With r²SCAN+rVV10, we obtain for K3NaNp2Te6 (C2/m) a magnetic moment of 0.0 μ_B/atom.
With r2SCAN, we obtain for GdLuCu2O2S2 (P4mm) a Néel transition temperature of 3.9 K, a T_MFA of 9.3 K, a Curie–Weiss temperature of -9.0 K, a bandwidth of spin-wave excitations of 0.69 meV and a max. magnon speed of 0.28 km/s.
With r2SCAN, we obtain for La2AgZn4Ge3 (lanthanum silver zinc germanide) (P-4m2) an imaginary part of the interband dielectric function at 0.5 eV of 42, an imaginary part of the interband dielectric function at 0.75 eV of 29, an imaginary part of the interband dielectric function at 1 eV of 35, an imaginary part of the interband dielectric function at 1.25 eV of 27, an imaginary part of the interband dielectric function at 1.5 eV of 26 and an imaginary part of the interband dielectric function at 2 eV of 24.
With r²SCAN+rVV10, we obtain for ClGaO2Sn (P21/m) an in-plane m_e* of 0.96 m0, a DOS effective mass m_d* of the conduction band of 2.2 m0, an effective density of states in the conduction band at 300 K of 7.9e+19 cm^-3, a gap to the next-higher conduction band of 0.92 eV, a m_h* of 2.1 m0 and a hole effective mass parallel to the layers of 3.3 m0.
Calculations on CuMnTe4 (copper manganese telluride) (P2/m) with r²SCAN+rVV10 yield a bulk resistivity times mean free path along the axis where the product is largest of 26.2 ×10⁻¹⁶ Ω m² and a charge-current spin polarization P_j of 63 %.
With r2SCAN, we obtain for HfPScSe (R3m) a Sc-3d N(E_F) per eV per Sc atom of 0.32, a Hf-5d N(E_F) per eV per Hf atom of 0.38, a P-3p N(E_F) per eV per P atom of 0.022 and a Se-4p N(E_F) per eV per Se atom of 0.027.
With HSE06, we obtain for Cu2FeSe4Si (I-42m) a theoretical smallest direct band-gap energy E_g,dir of 2.24 eV.
Calculations on Ru2TaGe (I4/mmm) with r2SCAN yield a Fermi-level density of states of 0.42 per eV per atom.
Calculations on Br3CeI (C2/m) with r²SCAN+rVV10 yield a Ce–Br nearest-neighbor distance of 2.84 angstrom and a Ce–I nearest-neighbor distance of 2.90 angstrom.
Calculations on SrCa5Se6 (strontium calcium selenide) (C2/m) with r²SCAN+rVV10 yield a C46 of 10.7 GPa.
With r²SCAN+rVV10, we obtain for Bi3O2S3 (I4/mmm) a mean Bi Bader volume of 20.2 Å3, a mean O Bader volume of 12.1 Å3 and a mean S Bader volume of 26.5 Å3.
Calculations on AgSnTe3 (silver tin telluride) (C2/m) with r²SCAN+rVV10 yield a ΔH_f of -0.1 eV atom⁻¹.
With r2SCAN, we obtain for CaPd7 (Fm-3m) a ΔH_f of -0.3 eV atom⁻¹.
With HSE06, we obtain for rock-salt cesium fluoride (Fm-3m) a theoretical band-gap energy of 7.3 eV. In experiments on CsF (Fm-3m), the band gap is 10.0 eV.
Calculations on C18H12 (P21/c) with r²SCAN+rVV10 yield a mean atomic volume of 10 Å3/atom. Experiment gives C18H12 (P21/c) a volume of 10.26 Å³/atom (295 K, diffraction).
With r2SCAN, we obtain for Br2CdO2PbSr (Cm) an EFG V_zz (Sr) of 6.80 ×10²¹ V/m², an EFG asymmetry parameter η at the Sr site of 0.33, an absolute value of the nuclear quadrupole coupling constant of strontium of 50.1 MHz, a Sr NQR frequency ν_NQR (highest line) of 8.28 MHz, an EFG V_zz (Pb) of 30.1 ×10²¹ V/m² and an EFG asymmetry parameter η at the Pb site of 0.98.
Calculations on intermetallic ScPd2Zn2 (C2/m) with r2SCAN yield a ΔH_f of -0.6 eV atom⁻¹.
Calculations on K3Li2RhF9 (potassium lithium rhodium fluoride) (P-3m1) with r2SCAN yield a Li–F nearest-neighbor distance of 1.83 angstrom, a Rh–F nearest-neighbor distance of 1.92 angstrom and a K–F nearest-neighbor distance of 2.69 angstrom.
Calculations on RbCdP (P-6m2) with r²SCAN+rVV10 yield an energy separation between the two highest valence bands of 0.00 eV.
Calculations on intermetallic La3Ir3Ga2 (Cmcm) with r2SCAN yield an avg. Im ε_inter for λ from 800 to 2500 nm of 45.
Calculations on GdPS4 (gadolinium thiophosphate) (I41/acd) with r2SCAN yield a largest sphere-integrated spin magnetisation of 6.99 Bohr magnetons and an E(best non-AM order) − E(best AM order) of -0.7 meV per magnetic atom.
Calculations on MgPd3B (magnesium palladium boride) (Cm) with r2SCAN yield an EFG V_zz (B) of 0.54 ×10²¹ V/m², an EFG asymmetry parameter η at the B site of 0.08, an absolute value of the nuclear quadrupole coupling constant of boron of 0.530 MHz and a B NQR frequency ν_NQR (highest line) of 0.265 MHz.
With r2SCAN, we obtain for intermetallic SrMgZn (P21/c) an imaginary part of the interband dielectric function at 0.5 eV of 112, an imaginary part of the interband dielectric function at 0.75 eV of 56, an imaginary part of the interband dielectric function at 1 eV of 36, an imaginary part of the interband dielectric function at 1.25 eV of 27, an imaginary part of the interband dielectric function at 1.5 eV of 19 and an imaginary part of the interband dielectric function at 2 eV of 9.8.
With r2SCAN, we obtain for intermetallic Nb3V3Ir2 (Pmm2) a Fermi-level density of states of 0.57 per eV per atom.